HfF4 (C2/c): calculated and measured properties

Formation energy: calculated: DFT-r2SCAN -4.07 eV/atom | experiment: -1931.8 kJ/mol, or -4.0044 eV/atom (formation enthalpy, 298 K); -1929 kJ/mol, or -3.999 eV/atom (formation enthalpy); -461.4 kcal/mol, or -4.002 eV/atom (formation enthalpy, monoclinic, 298 K)
Density: calculated: DFT-r2SCAN 7.02 g/cm³ | experiment: 7.1 g/cm³; 7.13 g/cm³ (monoclinic)
Cohesive energy: calculated: DFT-r2SCAN 6.05 eV/atom | experiment: 5.97 eV per atom (heats of formation)
Volume: calculated: DFT-r2SCAN 12.04 Å³/atom | experiment: 11.89 Å³/atom (diffraction)